First-principles data

At the DFT-PBE level, spinel SnCd2O4 shows a density of 6.746 g cm⁻³, an average nearest-neighbor distance of 2.094 angstrom, an a-axis length of 9.293 angstrom and a minimum Sn–neighbor distance d_min of 2.000 angstrom. As measured, it has a = 9.206 Å (cubic spinel).
According to DFT-PBEsol, Zr2Ta5C7 (zirconium tantalum carbide) (C2/m) (uniaxial strain ε = -0.8% along [001]) has a longest Zr bond length in the first coordination shell of 2.293 angstrom and an average transverse strain of 0.167 %.
According to DFT-PBE, BaAl2HfO6 (barium aluminum hafnium oxide) (R32) (pressurized to 12 GPa) has a volume strain εV of -6.379 %.
According to MACE-MPA-0 (machine-learned potential), Mg4Ag3Au intermetallic (Im-3m) (biaxially strained by -1.5% in the (001) plane) has a strain-induced change in total energy of 1.193 meV atom⁻¹ and an average in-plane stress (tensile positive) of -0.681 GPa.
According to GW (G₀W₀@PBE), TiGeO4 (Cmmm) (in the unit cell of SnGeO4) has a calculated Eg^dir of 2.314 eV.
According to rev-vdW-DF2, K2Pb2PSb (P3m1) has a lowest optical phonon frequency at Γ (imaginary shown as negative) of 30.52 cm^-1.
At the DFT-PBE level, Li2Al2SiGe3O12 (P1) (+1.6% uniaxial strain along [100], other dimensions held) shows an electron band mass of 0.44 m_e.
According to DFT-r2SCAN, PNbS4 (I-4) (+2% biaxial strain in the (001) plane) has a strain-induced change in total energy of 0.752 meV atom⁻¹ and an average in-plane stress (tensile positive) of 0.233 GPa.
According to DFT-PBEsol, Li3Ag3H5Br (P3m1) has a V/N of 11.4 Å3/atom.
According to rigid-ion Morse (force field), CuScO2 (P-6m2) (at 2.5 GPa) has a V/N of 11.0 Å3/atom. Experiment gives CuScO2 (P63/mmc) at ambient pressure a volume of 12.79 Å³/atom (250 K, diffraction).
According to DFT-PBEsol, Al2MgO4 spinel (remark: without LO-TO splitting) has a highest phonon wavenumber at q = 0 (without LO–TO splitting) of 746 cm^-1. When it is measured, the highest zone-centre phonon is 782 cm⁻¹ (cubic spinel, single crystal, Raman spectroscopy).
At the DFT-PBEsol level, CdHgZn2Se4 (cadmium mercury zinc selenide) (P3m1) (+3% biaxial strain in (0001), no Poisson relaxation) shows a strain-induced change in total energy of 15.58 meV atom⁻¹ and an average in-plane stress (tensile positive) of 3.233 GPa.